DFT results

Within revPBE+D3, LiSrAlF6 (LiSAF) is found to have an incompressibility of 58 GPa.
Within r2SCAN, Reuss's bound at 300 K, 211 MAX phase V2AlC is found to have an incompressibility of 178 GPa. In experiments on it, the bulk modulus is 152 GPa (sound velocities).
B2 NiAl was studied in PBE+D3, where its incompressibility equals 174 GPa. Experimentally, NiAl (Pm-3m) has a bulk modulus of 158 GPa.
Within PET-OMAD, Reuss's bound at 300 K, on a structure that the potential relaxed and DFT didn't, B1 AgBr is found to have an incompressibility of 44 GPa. In the lab, AgBr (Fm-3m) shows a bulk modulus of 40.7 GPa (298 K, adiabatic).